| crystal | symmetry | case | lab value | functional | calculated energy band gap [eV] |
|---|---|---|---|---|---|
| 2H-PbI2 | - | biaxially strained by -2.4% in the (0001) plane | unstrained PbI2 (P-3m1): band gap = 2.3 eV | DFT-LDA | 2.06 |
| HfZrO4 | #59 | uniaxial [100] strain of +1% | - | GGA-PBE | 4.21 |
| ZrTiSi2 | #65 | - | - | vdW-DF-cx | 0.00 |
| SnPtS4 | #10 | biaxially strained by -0.75% in the (001) plane | - | HSE06@PBE | 1.24 |
| GeSiC2 | P3m1 | P3m1 order with 12% unlike pairs | - | HSE06@PBE | 2.65 |
| YAlO3 | R3m | on the lattice of ScAlO3 | - | GGA-PBE | 3.71 |
| ScTaPd2Pb2 | #160 | - | - | r²SCAN | 0.49 |
| β-Si3N4 | P63/m | - | Si3N4 (amorphous): band gap = 5.0 eV (stoichiometric) | HSE06@PBE | 5.78 |
| CoGe | #166 | biaxially strained by +0.5% in the (11-20) plane | unstrained CoGe (P213): band gap = 0 eV (metallic, no gap) | GGA-PBE | 0.00 |
| cubic KCdF3 | #221 | - | - | GGA-PBE | 3.06 |
| K2PtCl6-type Rb2TiCl6 | - | - | - | HSE | 3.48 |
| tetragonal perovskite BaTiO3 | - | uniaxial ε_[100] = +1%, ε_⊥ = 0 | unstrained BaTiO3 (P4mm): band gap = 3.05 eV (ceramic, 298 K) | GGA-PBEsol | 1.77 |